Computed values

Crystal; Space group; Case; Method; Remark; net magnetic moment μ [μ_B/atom]; experiment
rhombohedral Co3Rh2Ru2 (11-20) surface; R3m; 3.9 Å film; vdW-DF2; -; 0.86; -
orthorhombic Au2BaSe4V (001) surface; I222; 8.3 Å film; HSE06 hybrid DFT; -; 0.12; -
HfNi8; I4/mmm; -; MS1; -; 0.42; -
Mn3MoTi2; -; (110) film, about 8 Å thick, with Fe for the outermost Mn; GGA-PBEsol; -; 0.17; -
tetragonal As2CaFeNi; I-4m2; -; WC; not the ground state; 0.42; As2CaFeNi (alloy, I4/mmm): saturation moment per atom = 0.04 μB (1.8 K, SQUID magnetization isotherm)
orthorhombic BrCoTe; Pmmn; sheet, 2 layers; rVV10; -; 0.04; -
rhombohedral CuGeNi2O6; R3; -; HSE06 hybrid DFT; doubtful; 0.30; -
FePb2; I4/mcm; -; r2SCAN meta-GGA; -; 0.94; -
hexagonal Fe (10-10) surface; P6/mmm; 4.5 Å film; PBEsol+SOC; -; 2.61; -
La2MnGaO6; R-3; -; r2SCAN+rVV10; -; 0.40; -
orthorhombic IrMn2O4; Cmmm; -; rSCAN; -; 1.28; -
tetragonal AuCo8 (001) surface; I4/mmm; 5.3 Å film; HISS; doubtful: the cells may be in different spin or electronic states, so their differences needn't come from the stated change; 1.79; -